DFT results

C3NbTa3W2 [P3m1, No. 156], P3m1 order with 25% unlike pairs
functional: HSE
N(E) within ~0.4 eV of E_F: 0.283 states/eV per atom

IrNb [Pnma, No. 62]
functional: r²SCAN
N(E) within ~0.4 eV of E_F: 0.707 states/eV per atom

MoZn12 [Im-3, No. 204]
functional: GGA-PBEsol
N(E) within ~0.4 eV of E_F: 0.320 states/eV per atom

InBSbAs [Pmm2]
functional: vdW-DF-C09
N(E) within ~0.4 eV of E_F: 0.171 states/eV per atom

NbSe8Sn2Ti [P3m1, No. 156], -2% biaxial strain in the (0001) plane
functional: vdW-DF-cx
N(E) within ~0.4 eV of E_F: 0.329 states/eV per atom

FeMnNi2 [Pmmm, No. 47]
functional: HSE12
N(E) within ~0.4 eV of E_F: 0.258 states/eV per atom
spin polarisation near the Fermi level: -27.05 %
maximum local spin moment: 3.933 Bohr magnetons

In6S2Se2Te5 [C2/m, No. 12], on the lattice of Sb6S2Se2Te5
functional: rev-vdW-DF2
N(E) within ~0.4 eV of E_F: 0.309 states/eV per atom

Co5CuIn6 [Cmmm]
functional: HISS
N(E) within ~0.4 eV of E_F: 0.261 states/eV per atom
spin polarisation near the Fermi level: -51.50 %
maximum local spin moment: 1.773 Bohr magnetons

NbAl2Co [I4/mmm], spins ferromagnetic
functional: r²SCAN
N(E) within ~0.4 eV of E_F: 0.629 states/eV per atom
spin polarisation near the Fermi level: -31.78 %
maximum local spin moment: 2.060 Bohr magnetons

AlMn [P4/mmm, No. 123], spins up-up-down
functional: r²SCAN
N(E) within ~0.4 eV of E_F: 0.521 states/eV per atom
spin polarisation near the Fermi level: 1.45 %
maximum local spin moment: 3.356 Bohr magnetons
measured: AlMn (τ, P4/mmm): ordered moment 1.94 μB (for Mn)

B2CNi2U [I4/mmm, No. 139]
functional: N12
N(E) within ~0.4 eV of E_F: 1.026 states/eV per atom
maximum local spin moment: 1.365 Bohr magnetons

AlFe5Ti6 [Immm, No. 71]
functional: GGA-PBEsol
N(E) within ~0.4 eV of E_F: 0.846 states/eV per atom

Ag3AlLa2 [Fmmm, No. 69], +2.25% shear strain between [001] and [010]
functional: vdW-DF-cx
N(E) within ~0.4 eV of E_F: 0.823 states/eV per atom

Pd3InSn2 [P6/mmm], P6/mmm order with 30% unlike pairs
functional: r²SCAN-L
N(E) within ~0.4 eV of E_F: 0.461 states/eV per atom

ferberite (FeO4W)
functional: SCAN
N(E) within ~0.4 eV of E_F: 0.407 states/eV per atom
spin polarisation near the Fermi level: -99.12 %
maximum local spin moment: 3.706 Bohr magnetons
measured: ordered moment 4.75 μB (for Fe, 30 K, neutron powder diffraction)

Cr6Zr7 [R-3m, No. 166]
functional: r²SCAN
N(E) within ~0.4 eV of E_F: 1.157 states/eV per atom

Pd2TeSe3 [Pc], -0.75% biaxial strain in the (010) plane
functional: vdW-DF2
N(E) within ~0.4 eV of E_F: 0.579 states/eV per atom

Np2Te5 [P42/nmc]
functional: r²SCAN+SOC
N(E) within ~0.4 eV of E_F: 0.757 states/eV per atom
maximum local spin moment: 3.368 Bohr magnetons
largest orbital moment magnitude on any atom: 1.485 Bohr magnetons

AlCu4 [P213, No. 198], -1% biaxial strain in the (110) plane
functional: GGA-PBEsol
remark: doubtful
N(E) within ~0.4 eV of E_F: 0.305 states/eV per atom

PdTeSe [P-3m1]
functional: rMS-RPBEl
N(E) within ~0.4 eV of E_F: 0.436 states/eV per atom

Hg4SeS [R-3m]
functional: r²SCAN
N(E) within ~0.4 eV of E_F: 0.293 states/eV per atom

Ba4Co4SiGe3 [I4mm], -1% biaxial strain in the (001) plane
functional: r²SCAN
N(E) within ~0.4 eV of E_F: 0.672 states/eV per atom
energy relative to the unstrained structure: 1.611 meV/atom
avg. in-plane stress (+ = tension): -0.954 GPa

MoPdSe4 [P21/c, No. 14]
functional: optB88-vdW
N(E) within ~0.4 eV of E_F: 0.603 states/eV per atom

Pd2Sn3Pb [Pn-3m]
functional: r²SCAN
remark: doubtful
N(E) within ~0.4 eV of E_F: 0.380 states/eV per atom

PtS8Sn2Ta [P2/m, No. 10], -1% biaxial strain in the (001) plane
functional: SCAN+rVV10
remark: doubtful: the average over energy may be far from the value at the Fermi level itself, and can even change the other way
N(E) within ~0.4 eV of E_F: 0.237 states/eV per atom

CdNZnZr4 [P-1, No. 2], on the lattice of Zr4ZnCdO
functional: r²SCAN
N(E) within ~0.4 eV of E_F: 0.701 states/eV per atom

GeSb2Zr6 [P-62c, No. 190]
functional: LDA
N(E) within ~0.4 eV of E_F: 0.630 states/eV per atom

Ge4Ni6Pt [P3m1, No. 156]
functional: BEEF-vdW
N(E) within ~0.4 eV of E_F: 0.574 states/eV per atom

Ni3PdPtY [Imma, No. 74]
functional: r²SCAN
N(E) within ~0.4 eV of E_F: 0.975 states/eV per atom

PRuTa [Pnma, No. 62], on the lattice of TaFeP
functional: GGA-PBEsol
N(E) within ~0.4 eV of E_F: 0.287 states/eV per atom

As3Bi3Nb4Ta2 [Cm, No. 8], +1.5% biaxial strain in the (100) plane
functional: GGA-PBEsol
N(E) within ~0.4 eV of E_F: 0.412 states/eV per atom
energy relative to the unstrained structure: 6.477 meV/atom
avg. in-plane stress (+ = tension): 3.586 GPa

Al2B2Mn3 [Cmmm, No. 65], spins alternating (001) planes
functional: HISS
N(E) within ~0.4 eV of E_F: 0.190 states/eV per atom
maximum local spin moment: 3.324 Bohr magnetons